Calculated properties

- half-Heusler YbPtSb: r2SCAN+rVV10 volume 23.3 Å³/atom
- BaSrZrSnO6 (space group F-43m): HSE06 volume 14.0 Å³/atom
- MnSiB (space group P21/m): r²SCAN volume 9.8 Å³/atom
- Pd6Ag3Sb (space group P21/m): r²SCAN volume 16.3 Å³/atom
- Pt7SnSi2 (space group I4/mmm): r²SCAN volume 15.8 Å³/atom
- Pt6Cu5 (space group P1): r²SCAN volume 13.8 Å³/atom
- Ho5Os2Te2 (space group Cmcm): r²SCAN volume 27.6 Å³/atom
- Pr3CuSi2 (space group Pnma): r²SCAN volume 25.3 Å³/atom
- Ti4MoCo (space group P3m1): r²SCAN volume 15.4 Å³/atom
- Mg7FeV8O16 (space group P-1): HSE06 volume 9.6 Å³/atom
- Sc4AgCd3 (space group P4/mmm): r²SCAN volume 21.4 Å³/atom
- NiAs-type VP (space group P63/mmc): r2SCAN+rVV10 volume 13.8 Å³/atom; vs experiment: volume = 13.62 Å³/atom (diffraction)
- Tm3HfN4 (space group Cmmm): r²SCAN volume 13.0 Å³/atom
- NiHf2N2 (space group I4/mmm): r²SCAN volume 11.7 Å³/atom
- Cd4TeSe2S (space group I-42m): r2SCAN+rVV10 volume 28.9 Å³/atom
- ZrTiIr (space group Imma): r²SCAN volume 17.5 Å³/atom
- AgPN2 (space group I-42d): r2SCAN+rVV10 volume 10.9 Å³/atom
- Hf20Si16C (space group C2), no spin: r²SCAN volume 17.4 Å³/atom
- PbYCuS3 (space group Pnma): r2SCAN+rVV10 volume 21.4 Å³/atom
- LaCu2Sb2 (space group P4/nmm): r2SCAN+rVV10 volume 21.6 Å³/atom
- TiSn23Ge8Te32 (space group Cm): r2SCAN+rVV10 volume 30.9 Å³/atom
- Cd8Si8Sb15P (space group C2): HSEsol volume 28.7 Å³/atom
- SrMg2Cd9 (space group I41/amd): GGA-PBEsol volume 22.3 Å³/atom
- Ag16Hg8Sn7VSe8S24 (space group Cm): r2SCAN+rVV10 volume 24.7 Å³/atom